Calculated properties

## CaZnBi2 (P4/nmm)
DFT (r2SCAN) results
width of the spectral range with hyperbolic behavior: 1.03 eV
C* (CIE L*C*h): 10
L*: 75.6
CIELAB red–green component: -4
b* color value (+ yellow, − blue): -9
minimum plasma frequency over polarization directions: 0.99 eV

## Li2SiSe3 (Cmc21)
AMSET without the carriers' screening of phonons (r²SCAN's bands fitted to HSE06's, with spin-orbit coupling) results
μ_n at 600 K from AMSET: 12 cm²/(V s)
n-type PF_max at 600 K calculated with AMSET: 6.5 μW/(cm K²)
thermoelectric power from AMSET for 10¹⁹ electrons/cm³ at 600 K: -411 uV/K
maximum figure of merit zT under electron doping at 600 K using an assumed lattice thermal conductivity: 0.34
second-best-axis μ_n at 600 K computed with AMSET: 11 cm²/(V s)
polar optical phonon scattering rate of electrons in the pure crystal at 600 K: 181.6 per ps

## Ag2CdSiTe3S (Cm)
HSE06+D3 results
V/N: 27.5 Å³/atom

## rubinite (Ca3Ti2Si3O12)
DFT (r2SCAN) results
remark: the magnetic order is undecided
max. atomic moment: 0.70 μB
magnetisation μ_0M: 0.00 T
energy of the lowest non-ferromagnetic order relative to the ferromagnetic state: -3 meV per magnetic atom

## smirnite (Bi2O2(TeO3))
DFT (r2SCAN) results
magnetization M: 0.00 μB/atom

## SrCu2Si2(103) surface (I4/mmm)
DFT (r2SCAN) results
γ_surf: 1.00 J m-2

## gadolinium gallium garnet (GGG)
HSE06, on the structure from r²SCAN, of the electrons alone, at long wavelengths results
birefringence magnitude: 0.000
optical index n: 1.935
measured: refractive index 1.97 (at 589 nm, gemmological index)

## discandium carbide(0001) surface (P-3m1)
DFT (r2SCAN) results
electron work function: 3.77 eV

## Ba3Al3P5 (R-3c)
r²SCAN+rVV10 results
magnetization M: 0.00 μB/atom

## Pt3Te2 (R32)
DFT (r2SCAN) results
transport spin polarization (negative if minority spins dominate): 0.00 %
ħω_p (minimum over directions): 3.71 eV
largest plasma energy ħω_p along any direction: 3.75 eV
ρ × λ: 22.7 10⁻¹⁶ Ω m²
minimum ρλ over the transport axes: 22.2 10⁻¹⁶ Ω m²
resistivity times electron mean free path along the axis where the product is largest: 23.9 10⁻¹⁶ Ω m²

## AlS (R3m)
r²SCAN, for one domain at 0 K results
absolute value of the piezoelectric charge constant d_33 along the c axis: 0.5 pC/N

## Co5Si2B(001) surface (I4/mcm)
DFT (r2SCAN) results
electron work function: 4.39 eV